Calculated properties

According to PBE+D3, FeB-type lanthanum monosilicide (Pnma) has a mean atomic volume of 25 Å3/atom. Experiment gives it a volume of 25.16 Å³/atom (diffraction).
According to PET-OMAD-S+D3(BJ) (machine-learned potential), Cd3 Hg2 Se1 Te4 (I-4m2) has a mean atomic volume of 32 Å3/atom.
According to MACE-MPA-0 (machine-learned potential), O6 S1 Se1 Sn4 (R3m) has a mean atomic volume of 17 Å3/atom.
According to PET-OMAD-S (machine-learned potential), Nb4CN4 (I4/m) has a mean atomic volume of 11 Å3/atom.